Compound; Space group; Theory; Volume [Å³/atom]; measured
Pb3Nb4O13; R3m; DFT (r2SCAN); 15.0; -
rhombohedral La2GeI2; No. 166; r2SCAN+rVV10; 37.5; volume = 37.51 Å³/atom (diffraction)
monoclinic Ga3PTe3; No. 7; r2SCAN+rVV10; 27.2; -
rhombohedral Nb4ZnC3; No. 166; DFT (r2SCAN); 12.9; -
tetragonal TiNbMo; No. 107; DFT (r2SCAN); 16.7; -
monoclinic Pb4SeBr6; No. 8; DFT (r2SCAN); 31.9; -
hexagonal ThRh2; No. 194; DFT (r2SCAN); 18.9; volume = 18.09 Å³/atom (diffraction)
tetragonal SrHg2In2; No. 139; DFT (r2SCAN); 27.3; -